{"formula": "rock-salt SrS", "sg": "Fm-3m", "xc": "r2SCAN", "static dielectric constant": 10.5, "measured": "static permittivity = 9.4"}
{"formula": "cubic SrSnO3", "sg": "Pm-3m", "xc": "PBE", "remark": "doubtful", "static dielectric constant": 90.4, "measured": "SrSnO3 (Pnma): static permittivity = 12 (ceramic)"}
{"formula": "rhombohedral Sr₂CaGa₃Ge₃H₃", "sg": "R3", "xc": "PBEsol", "remark": "doubtful", "static dielectric constant": 23.2}
{"formula": "Li4NaAg3S4", "sg": "P-43m", "xc": "PBE", "remark": "doubtful", "static dielectric constant": 14.0}
{"formula": "ScAl3N4", "sg": "P-43m", "xc": "PBE", "static dielectric constant": 10.1, "measured": "Sc0.25Al0.75N (alloy, wurtzite, P63mc): static permittivity = 22 (film, along c, 300 K, capacitance-voltage)"}
{"formula": "vacancy-ordered double perovskite Cs₂TeBr₆", "xc": "PBEsol", "static dielectric constant": 8.3}
{"formula": "Ga4P3As", "sg": "Amm2", "xc": "PBEsol", "remark": "doubtful", "static dielectric constant": 13.4}
{"formula": "orthorhombic ordered In₀.₅Ga₀.₅S", "sg": "Pmn2₁", "xc": "PBEsol", "static dielectric constant": 16.6}
{"formula": "Ca2CrWO8", "sg": "I-4m2", "xc": "PBE", "static dielectric constant": 9.3}
{"formula": "zircon-type CaCrO₄", "xc": "PBE", "static dielectric constant": 9.0}
{"formula": "rhombohedral ordered Na₀.₅Li₀.₅NbO₃", "sg": "R3", "xc": "PBEsol", "static dielectric constant": 40.4}
{"formula": "NaLi5CdBr8", "sg": "Immm", "xc": "PBEsol", "static dielectric constant": 12.7}
{"formula": "orthorhombic As₃N₅", "sg": "Imm2", "xc": "PBEsol", "static dielectric constant": 14.5}
{"formula": "monoclinic B₂AsN", "sg": "Cm", "xc": "r2SCAN", "static dielectric constant": 9.7}
{"formula": "zinc-blende AlP", "sg": "F-43m", "xc": "PBEsol", "static dielectric constant": 10.5, "measured": "static permittivity = 9.8 (compilation)"}
{"formula": "tetragonal ordered Hf₀.₅Ti₀.₅Si₀.₅Ge₀.₅O₄", "sg": "I4̄m2", "xc": "PBE", "static dielectric constant": 25.9}
{"formula": "ZnCd2S3", "sg": "Cmc21", "xc": "PBE", "static dielectric constant": 9.9}
{"formula": "Si3Ge3N8", "sg": "Pm", "xc": "PBE", "static dielectric constant": 9.1}
{"formula": "rhombohedral copper silver oxide (Cu₃AgO₂)", "sg": "R3̄m", "xc": "PBEsol", "remark": "doubtful", "static dielectric constant": 11.2}
{"formula": "Ga2AlIn3P4As2", "sg": "Cm", "xc": "PBEsol", "remark": "doubtful", "static dielectric constant": 14.3}
{"formula": "cubic ordered Cs₀.₇₅Rb₀.₂₅Cl", "sg": "Im3̄m", "xc": "PBEsol", "static dielectric constant": 9.2}
{"formula": "trigonal Ga₃Al₃As₃Sb₂P", "sg": "P31m", "xc": "PBEsol", "remark": "doubtful", "static dielectric constant": 13.9}
{"formula": "AuCuO4F2", "sg": "C2", "xc": "PBE+D3(BJ)", "remark": "doubtful", "static dielectric constant": 9.9}
{"formula": "rhombohedral lithium bismuth sulfide (LiBiS₂)", "sg": "R3̄m", "xc": "r2SCAN", "static dielectric constant": 182.9}
{"formula": "trigonal magnesium cadmium chloride (Mg₂CdCl₆)", "sg": "P3̄1m", "xc": "PBE+D3(BJ)", "static dielectric constant": 6.0}
{"formula": "cubic Na₂MoO₄", "xc": "PBEsol", "static dielectric constant": 6.3, "measured": "static permittivity = 4.1 (α, ceramic, at 13.394 GHz, sintered at 660 °C)"}
{"formula": "Li4Cd2SnGeS8", "sg": "Pm", "xc": "PBEsol", "static dielectric constant": 8.0}
{"formula": "SrHCl", "sg": "P4/nmm", "xc": "PBE", "static dielectric constant": 9.7}
{"formula": "orthorhombic AlBN₂", "sg": "Pmc2₁", "xc": "PBEsol", "static dielectric constant": 10.5}
{"formula": "monoclinic ordered Sn₀.₂₅Si₀.₇₅O₂", "sg": "C2", "xc": "r2SCAN", "static dielectric constant": 4.6}
{"formula": "rhombohedral ordered Al₁.₅In₀.₅O₃", "sg": "R3", "xc": "PBE", "static dielectric constant": 12.5}
{"formula": "tetragonal yttrium lutetium vanadium oxide (YLuV₂O₈)", "sg": "I4̄m2", "xc": "PBE", "static dielectric constant": 12.7}